Computed values

| crystal | space group | case | method | remark | result | measured |
|---|---|---|---|---|---|---|
| MnAgCu2 | R-3m | at 15 GPa | GGA-PBEsol | - | V/N 12.2 Å3/atom | - |
| Au4Zn2Al | I4/mmm | (001) in-plane biaxial strain of +2.4%, no out-of-plane cell relaxation | r²SCAN | doubtful | elastic strain energy 14.63 meV atom⁻¹ | - |
| U2NiZnSn2 | P-6m2 | - | HSE | - | D(E) averaged from about 0.2 eV below to about 0.2 eV above E_F 0.518 states/eV per atom; spin polarization P close to the Fermi level 22.92 %; largest single-site spin moment (m_max) 2.302 Bohr magnetons | - |
| manganese(III) iodide | P63/mcm | up-down-up-down spin configuration | rev-vdW-DF2 | - | mean nearest-neighbour distance 2.760 Å | - |
| γ-InSe | R3m | +1.2% biaxial strain in the (10-10) plane | r2SCAN+D3(BJ) | - | V/N 30.1 Å3/atom | - |
| Sr2TeSeV4O16 | C2/m | - | ωB97X | - | calculated band gap 7.18 eV | - |
| Cu2Se3 | Cmcm | - | DFT-LDA | - | D(E) averaged from about 0.2 eV below to about 0.2 eV above E_F 0.484 states/eV per atom | - |
| Al7As3Sb4 | R3 | - | r²SCAN | - | V/N 26.5 Å3/atom | - |
| C7H5NS5 | P-1 | -1% [100] uniaxial strain | rVV10 | - | effective mass of electrons 1.31 m_e | - |
| FeCo4Ni3 | Pmm2 | - | SevenNet-0 (machine-learned potential) | - | frequency of the lowest Γ-point optical mode (negative values denote imaginary frequencies) 63.85 cm-1 | - |
| Pb3ZrHf2O9 | Cm | - | r²SCAN | - | calculated band gap 3.51 eV | - |
| Pt8SbP2 | C2/m | - | DFT-LDA | - | V/N 15.6 Å3/atom | - |
| Ge3C2 | I-4m2 | at 6 GPa | vdW-DF-C09 | - | calculated band gap 0.00 eV | - |
| C10H6Cl2N2O4 | P-1 | ε_biax = +2% in the (001) plane | r2SCAN+D3(BJ) | - | lattice constant a 4.817 Å; lattice parameter b 5.964 Å; lattice parameter c 10.31 Å; density 1.695 g cm⁻³; mean nearest-neighbour distance 1.213 Å; min. Cl–1NN distance 1.724 Å | C10H6Cl2N2O4 (P-1): a = 4.782, b = 5.826, c = 10.702 Å (single crystal, 150 K, single-crystal X-ray diffraction, on the paper's own axes) |
| lithium hexafluoromolybdate(IV) | P312 | ε_biax = -0.5% in the (0001) plane | HSE | - | total magnetic moment per atom 0.22 μB per atom | - |
| K4Cu2AsSb | Amm2 | -1% uniaxial strain along [100] | r²SCAN | - | effective mass of electrons 0.39 m_e | - |
| Au7Li | I4/mmm | - | DFT-LDA | - | D(E) averaged from about 0.2 eV below to about 0.2 eV above E_F 0.271 states/eV per atom | - |
| Ru7Sn3 | C2/m | - | HSE12s | - | V/N 15.1 Å3/atom | - |
| InAl3STe5 | Cm | keeping the InSb3STe5 lattice | DD-r2SCANH | - | calculated lowest direct bandgap 1.916 eV | - |
| TaMoSi3C5 | P3m1 | - | r²SCAN | - | enthalpy of formation -0.05 eV per atom | - |
| InTeO3H | P-1 | - | MGGAC | - | strong-absorption edge at α = 10 × 10⁴ cm⁻¹ 4.020 eV; spectral reflectance at 589 nm 12.57 %; 589 nm refractive index 2.099; extinction coefficient κ (λ = 589 nm) 0.000; 193 nm refractive index 2.247; extinction coefficient κ (λ = 193 nm) 1.085 | - |
| AgNa2Cl3 | P-3m1 | - | PET-OMAD-S (machine-learned potential) | - | single-crystal elastic constant C44 15.19 GPa; Poisson's ratio (Hill) 0.314; polycrystalline longitudinal elastic wave velocity v_l 3.737 km/s; transverse wave speed c_T in a polycrystalline solid 1.946 km/s; θ_D from the mean sound velocity 233.5 K | - |
| PtPdRu6Si4 | Pm | - | r²SCAN | - | calculated band gap 0.00 eV | - |
| Fr3KBr4 | Cmmm | -3% [010] uniaxial strain | v2-sregTM | - | effective mass of electrons 0.36 m_e | - |